Calculated properties

compound & symmetry & case & functional & remark & result & observed \\
\hline
Al2Co4WTa & P4/mmm & - & TPSS & - & density of states within about 0.2 eV of the Fermi level 0.460 states/eV per atom; spin polarisation near the Fermi level 15.69 %; largest spin moment on one atom 1.153 μB & - \\
Sn2AuMg & Cmcm & - & HSE06 & - & density of states within about 0.2 eV of the Fermi level 0.321 states/eV per atom & - \\
D03-ordered triiron aluminide & - & (111) in-plane biaxial strain of -1% & r²SCAN & - & density of states within about 0.2 eV of the Fermi level 0.919 states/eV per atom; mean Fermi velocity 3.048 10⁵ m/s; spin polarisation near the Fermi level -63.51 %; largest spin moment on one atom 2.633 μB & unstrained Fe3Al (Fm-3m): ordered moment 2.18 μB (for Fe, the larger of two Fe sites' moments) \\
Cu4AuRh & Pmmm & - & r²SCAN & - & density of states within about 0.2 eV of the Fermi level 0.691 states/eV per atom & - \\
Co3PdPt & Imm2 & - & mBEEF & - & density of states within about 0.2 eV of the Fermi level 0.813 states/eV per atom; spin polarisation near the Fermi level -64.28 %; largest spin moment on one atom 2.057 μB & - \\
Zn4AgAs3 & R-3m & - & PBEsol & - & density of states within about 0.2 eV of the Fermi level 0.114 states/eV per atom & - \\
AuCu2Li & I-4m2 & +2.4% biaxial strain in the (110) plane, other dimensions held & r²SCAN & - & density of states within about 0.2 eV of the Fermi level 0.258 states/eV per atom; mean Fermi velocity 10.12 10⁵ m/s; energy relative to the unstrained cell 11.28 meV/atom; mean in-plane stress, positive in tension 5.340 GPa & - \\
tantalum disulfide & R-3m & uniaxially strained by +1.2% along [11-20] & vdW-DF & - & density of states within about 0.2 eV of the Fermi level 0.557 states/eV per atom & - \\
Y2NiAl4Ge2 & I4/mmm & - & WC & doubtful & density of states within about 0.2 eV of the Fermi level 0.361 states/eV per atom & - \\
CoRuV6 & Pm-3 & - & LDA & - & density of states within about 0.2 eV of the Fermi level 0.898 states/eV per atom & - \\
W2ZrSeS5 & Cm & constrained to the ZrHf2SeS5 lattice & OFR2 & - & density of states within about 0.2 eV of the Fermi level 0.747 states/eV per atom & - \\
Lu3IrO & R-3c & on the lattice of Sc3IrO & OFR2 & - & density of states within about 0.2 eV of the Fermi level 0.727 states/eV per atom & - \\